In experiments on ZrSiO4 (I41/amd), the volume is 10.90 Å³/atom (diffraction). Calculations on ZrSiO₄ (space group #150) with rigid-ion Morse (force field) yield a volume of 21.3 Å^3/atom.

In the lab, BaTiO3 (Pm-3m) shows a band gap of 3.41 eV (thermal gap from high-temperature equilibrium conductivity (above 600 C), conductivity minimum vs PO2). With HSE06, we obtain for cubic BaTiO3 (space group Pm-3m) a computed lowest direct band-gap energy E_dir of 3.111 eV.

With HSE06@PBE, we obtain for ZnZrI₆ (space group #146) (applied [11-20]–[1-100] shear of +4.5%) a computed lowest direct band-gap energy E_dir of 2.524 eV.

With PBE+D3(BJ), we obtain for In₂PBi (space group #160) a N(E) within ~0.2 eV of EF of 0.153 states/eV per atom and a mean Fermi speed of 3.805 10⁵ m/s.

With GGA-PBE, we obtain for Fe₅Cu₃ (space group #139) an E_form of 0.14 eV per atom.

With SCAN, we obtain for NbAs (space group #187) (remark: doubtful: it includes the strain energy of another functional's geometry) an E_form of -0.75 eV per atom.

Calculations on RuCo₂PtSi₄ (space group #166) with WC yield a N(E) within ~0.2 eV of EF of 0.475 states/eV per atom.

Calculations on ZrTi₃O₈ (space group #8) (at 10 GPa) with GGA-PBE yield a cell length a of 12.31 Å, a b-axis length of 3.759 Å, a lattice parameter c of 6.601 Å, a theoretical density of 4.109 g/cm^3, a mean nearest-neighbour (NN) spacing of 1.860 Å and a shortest O–neighbor distance in the first coordination shell of 1.757 Å.

Experiment gives Ti (P63/mmc) a volume of 17.66 Å³/atom (diffraction). With revTPSS, we obtain for Ti (space group Fm-3m) a volume of 16.9 Å^3/atom.

Calculations on Mg₃Hg₃S₄Se₂ (space group #8) with GGA-PBEsol yield a theoretical density of 6.364 g/cm^3, a mean nearest-neighbour (NN) spacing of 2.505 Å, a cell length a of 13.24 Å, a b-axis length of 3.854 Å, a lattice parameter c of 10.67 Å and a lattice parameter β (conventional cell) of 112.9 degrees.

Experiment gives unstrained BeO (bromellite, P63mc) a band gap of 10.2 eV. Calculations on wurtzite BeO (space group #186) (under biaxial strain of +0.8% in the (10-10) plane) with GW (G₀W₀@LDA) yield a computed lowest direct band-gap energy E_dir of 10.48 eV.

Measurements on unstrained FeNi3 (Pm-3m) find a volume of 11.14 Å³/atom (diffraction). Calculations on L12 FeNi3 (space group Pm-3m) (-2% biaxial strain in the (001) plane) with GGA-PBEsol yield a volume of 10.4 Å^3/atom.

Calculations on AgIn (space group #12) with r²SCAN yield a cell length a of 4.988 Å, a b-axis length of 3.688 Å, a lattice parameter c of 4.860 Å, a theoretical density of 8.764 g/cm^3, a mean nearest-neighbour (NN) spacing of 2.850 Å and a lattice parameter β (conventional cell) of 109.3 degrees.

Calculations on Ge₄SSe₂Te (space group #6) (applied [100]–[010] shear of +1.12%) with rev-vdW-DF2 yield a computed VBM–CBM gap of 0.64 eV.

With GW (G₀W₀@LDA), we obtain for ZrPtS₄ (space group #10) (applied [010]–[001] shear of +2.25%) a computed lowest direct band-gap energy E_dir of 1.425 eV.

In experiments on InN (P63mc), the density is 6.88 g/cm³. Calculations on rocksalt InN (space group #225) with GGA-PBEsol yield a cell length a of 4.640 Å, a theoretical density of 8.563 g/cm^3, a mean nearest-neighbour (NN) spacing of 2.320 Å, a shortest N–neighbor distance in the first coordination shell of 2.320 Å and a longest center-to-vertex distance in the N coordination polyhedron of 2.320 Å.

Calculations on WCu (space group #123) (under biaxial strain of -3% in the (001) plane) with GGA-PBEsol (remark: doubtful) yield an energy difference ΔE with respect to the unstrained lattice of 24.41 meV atom⁻¹.

With r²SCAN, we obtain for pyrochlore Y2Ge2O7 (space group Fd-3m) (+1.2% uniaxial strain along [111]) a CBM effective mass of 0.33 m₀.

Calculations on Al4PAsSb2 (space group I-4) with PBE0 yield a computed VBM–CBM gap of 2.46 eV.

With GGA-PBE, we obtain for Sn₅S₂Se₃ (space group #166) a theoretical density of 5.577 g/cm^3, a mean nearest-neighbour (NN) spacing of 2.971 Å, a cell length a of 4.225 Å, a lattice parameter c of 51.70 Å and an average Sn-site bond length (6 nearest neighbors) of 2.987 Å.

With GGA-PBEsol, we obtain for akimotoite (MgSiO₃) (uniaxially strained by -2% along [0001]) a lowest optical phonon frequency at Γ (imaginary shown as negative) of 291.8 cm⁻¹.

Calculations on PdNiGe (space group #156) (under biaxial strain of -0.8% in the (0001) plane) with AM05 yield a computed VBM–CBM gap of 0.00 eV.

As measured, TiAl (tetragonal P4/mmm) has a = 2.826, c = 4.074 Å (phase in multiphase Dy-doped Ti-Al alloy, XRD Rietveld refinement). As measured, unstrained TiAl (γ, P4/mmm) has a density of 3.83 g/cm³. Calculations on γ-TiAl (uniaxially strained by -2% along [100]) with GGA-PBEsol yield a lattice parameter c of 4.081 Å, a theoretical density of 3.972 g/cm^3, a mean nearest-neighbour (NN) spacing of 2.740 Å, a shortest Al–neighbor distance in the first coordination shell of 2.740 Å, a longest center-to-vertex distance in the Al coordination polyhedron of 2.828 Å and an average strain perpendicular to the loading direction of 0.545 %.

Measurements on unstrained Na2S (Fm-3m) find a volume of 23.39 Å³/atom (diffraction). With GGA-PBE, we obtain for antifluorite Na₂S (space group #225) (under biaxial strain of -0.8% in the (001) plane) a volume of 23.3 Å^3/atom.